First-principles data

Formula	Space group	Case	Theory	Remark	Result	experiment
TaV₂ Laves phase	Fd3̄m	pressurized to 6 GPa	DFT-PBEsol	-	lattice constant a 6.988 Å; density 11.01 g/cm³; mean distance to the nearest neighbour 2.613 Å; shortest distance from Ta to its first shell of neighbours 2.897 Å; longest distance from Ta to its first shell of neighbours 3.026 Å; change in volume -2.656 %	TaV2 (MgCu2 type, Fd-3m) at ambient pressure: a = 7.16 Å (neutron diffraction)
B1 barium telluride	-	-	PBEsol0	-	theoretical band gap 2.87 eV	-
cubic diamond (carbon)	-	under uniaxial strain of -0.8% in the [001] direction	PET-OMAD-S (machine-learned potential)	-	energy relative to the unstrained cell 0.964 meV/atom; uniaxial stress, positive in tension -7.150 GPa	-
Al	Fm-3m	-	DFT-PBE	doubtful	mean Fermi velocity 14.51 10⁵ m/s	-
rock-salt strontium telluride	Fm3̄m	-	PBEsol0	-	theoretical band gap 2.99 eV	smallest direct gap 3.6 eV (optical spectroscopy)
buetschliite (C₂CaK₂O₆)	-	-	DFT-PBEsol	without LO-TO splitting	highest zone-center phonon frequency 1419 cm-1	highest zone-centre phonon 1401 cm⁻¹ (Raman spectroscopy)
titanium aluminide	I4₁/amd	-	DFT-PBEsol	without LO-TO splitting	highest zone-center phonon frequency 348 cm-1	-
hexagonal diamond silicon	P6₃/mmc	pressurized to 8 GPa	DFT-PBEsol	-	lattice constant a 3.730 Å; lattice constant c 6.178 Å; density 2.507 g/cm³; mean distance to the nearest neighbour 2.291 Å; shortest distance from Si to its first shell of neighbours 2.291 Å; longest distance from Si to its first shell of neighbours 2.307 Å	Si (Si(IV), hexagonal hP4, P63/mmc) at ambient pressure: a = 3.8, c = 6.28 Å (293 K, metastable phase); Si (cubic, Fd-3m) at ambient pressure: density 2.328 g/cm³ (300 K)